Simulation summary

MACE-MPA-0 (machine-learned potential) run on ScNiSn (Pnma) finished: V/N = 18.4 Å^3/atom [measured: volume = 18.03 Å³/atom (diffraction)]
r²SCAN+D3(BJ) run on beta-As2Te3 (R-3m), Pb substituting for As, 1 in 14 finished: ΔE_sub = -0.53 eV
MACE-MPA-0 (machine-learned potential) run on Sn₂Si₃C₂Ge₃ (I4̄m2, #119) (remark: doubtful: it relaxed to a cell whose proportions differ from the given one's by over 8%) finished: single-crystal elastic constant C44 = 37.60 GPa, isotropic Poisson ratio (VRH) = 0.337, empirical-model Hv = 5.073 GPa, longitudinal sound speed in the polycrystalline material = 5.251 km s⁻¹, S-wave velocity of the polycrystalline material = 2.601 km s⁻¹, θ_D from elastic constants = 326.6 K
HSE06 run on Pt₃Pd₂Zn₄(112̄0) (P3̄m1, #164), film thickness 8.5 Å finished: electronic density of states near the Fermi level (within about 0.2 eV) = 0.241 states/eV per atom
r2SCAN run on ScGa₂AlN₄ (Ama2, #40) finished: CBM effective mass = 0.46 m_0
SOGGA run on Ti₃Co₂Cu(110) (P4/mmm, #123), film thickness 4.2 Å (remark: doubtful: it includes the strain energy of another functional's geometry) finished: specific surface energy = 2.01 J/m²
HSE06+D3 run on Hf₂S₃Se (Pm, #6), freestanding sheet, 2 monolayers finished: average nearest-neighbour interatomic distance = 2.554 Å, out-of-plane distance between the outermost atoms = 9.226 Å, average layer spacing d_avg = 6.194 Å
r2SCAN run on anti-rutile Ti₂N(101), film thickness 7.7 Å finished: E_vac − E_F = 3.00 eV
vdW-DF3-opt1 run on Ag₆SbAsO₈ (P23, #195) finished: V/N = 14.8 Å^3/atom
vdW-DF-C09 run on Cr2CoIrC (C2/m) finished: electronic density of states near the Fermi level (within about 0.4 eV) = 0.988 states/eV per atom
HSE06 run on SnSiGe₂(010) (Pmc2₁, #26), 7.1 Å thick hydrogen-passivated film finished: electron affinity (EA) = 3.47 eV
r2SCAN run on InGa₅Al₂As₈ (R3m, #160), silicon-for-aluminum substitution (site 1 of 2), on 1 of 6 sublattice sites finished: cell length a = 4.055 Å, lattice parameter c = 79.12 Å, ⟨d⟩ from the doped site to its 4 NNs = 2.413 Å, atomic volume change ΔΩ/Ω_0 = 0.119 %
r2SCAN run on NpPt (Cmcm), (010) surface, 15.4 Å film (remark: doubtful: the cells may be in different spin or electronic states, so their differences needn't come from the stated change) finished: E_vac − E_F = 3.08 eV
PBEsol run on NaSr2Ta3O9 (P-3m1), neutral Na-on-Ta antisite (site 2 of 2), 30-atom cell, from the pure elements (remark: doubtful) finished: formation enthalpy = 0.97 eV
optPBE-vdW run on Hf₄Pd₂AgAu₅ (I4mm, #107) finished: V/N = 18.4 Å^3/atom
HSE06 run on SrAgIn₂Sn (I4mm, #107) finished: computed band gap = 0.00 eV